Crystal & Space group & System & observed & Theory & Remark & Result \\
\hline
rutile tin dioxide & No. 136 & uniaxial strain ε = -0.75% along [001] & unstrained SnO2 (P42/mnm): volume = 11.92 Å³/atom (diffraction) & revPBE & - & volume 13 Å3/atom \\
α-sodium aluminate & - & (0001)-plane biaxial strain: -2.4% & - & GLLB-SC & - & effective mass of electrons 0.46 mₑ \\
Li7TaAs4 & C2/c & - & - & r²SCAN & - & average distance from the Ta site to its 4 nearest neighbors 2.468 angstrom \\
orthorhombic In7P5As2 & No. 44 & ordered, space group Imm2, 29% unlike pairs & - & GFN1-xTB (tight binding) & without LO-TO splitting & highest Γ-point phonon frequency 350 cm^-1 \\
hexagonal WSiC2 & No. 186 & - & - & r²SCAN & - & mean density of states in a window of roughly ±0.2 eV centred on EF 0.331 states/eV per atom \\
In2PAs & R3m & - & - & PBE & - & lowest zone-centre optic mode frequency (negative when imaginary) 48.14 cm^-1 \\
orthorhombic ordered SnS0.8Se0.2 & No. 71 & (001)-plane biaxial strain: -2% & - & PBE & - & strain energy per atom 6.835 meV/atom; half-trace of the in-plane stress tensor (compression negative) -2.111 GPa \\
AlBN2 & P3m1 & - & - & r2SCAN+rVV10 & - & calculated smallest valence-to-conduction band gap at the same k-point 2.068 eV \\
tetragonal TiTaRu2 & No. 123 & (110)-plane biaxial strain: -1% & - & PBEsol & - & volume 15 Å3/atom \\
TiSn2S6 & P-3m1 & -0.8% biaxial strain in the (0001) plane & - & CHGNet 0.3.0+D3(BJ) (machine-learned potential) & - & strain energy per atom 0.929 meV/atom; half-trace of the in-plane stress tensor (compression negative) -0.946 GPa \\
monoclinic MgAl & No. 10 & uniaxial strain ε = +1% along [001] & - & LDA & doubtful & strain energy per atom 0.210 meV/atom \\
tetragonal YIn4N5 & No. 87 & (001)-plane biaxial strain: -0.75% & - & PBEsol & - & volume 13 Å3/atom \\
monoclinic Ga4B2N3Sb3 & No. 8 & - & - & r²SCAN & - & calculated band gap Eg 0.0 eV \\
HfSnSSe3 & P3m1 & +1% biaxial strain in the (0001) plane & - & TPSS & - & effective mass of electrons 0.40 mₑ \\
rhombohedral CdMn4S5 & No. 166 & - & - & PBEsol & - & cell parameter a 3.551 angstrom; unit cell dimension c 44.28 angstrom; calculated density 5.075 g/cm³; mean distance to the closest neighbouring atom 2.501 angstrom; shortest Mn–X distance (X in the first shell) 2.463 angstrom; longest Mn bond length in the first coordination shell 2.496 angstrom \\
zinc-blende cadmium telluride & - & [110]–[001] shear strain: +3% & - & PBE+D3(BJ) & - & strain energy per atom 1.802 meV/atom; shearing stress (τ) 0.562 GPa \\